{"formula": "cubic ReO3", "sg": "Pm-3m", "xc": "DFT-r2SCAN", "mean atomic volume [Å^3/atom]": 13.1, "experiment": "volume 13.02 Å³/atom (diffraction)"}
{"formula": "PbO2", "sg": "C2/m", "case": "at 12 GPa", "xc": "DFT-r2SCAN", "mean atomic volume [Å^3/atom]": 11.8, "experiment": "PbO2 (P42/mnm) at ambient pressure: volume 13.88 Å³/atom (diffraction)"}
{"formula": "Al2 Co3 Mg1", "sg": "P4/mmm", "xc": "PET-OMat-S (machine-learned potential)", "mean atomic volume [Å^3/atom]": 12.3}
{"formula": "Ba1 Si1 Sr1", "sg": "Pnma", "xc": "DFT-PBEsol", "mean atomic volume [Å^3/atom]": 34.5}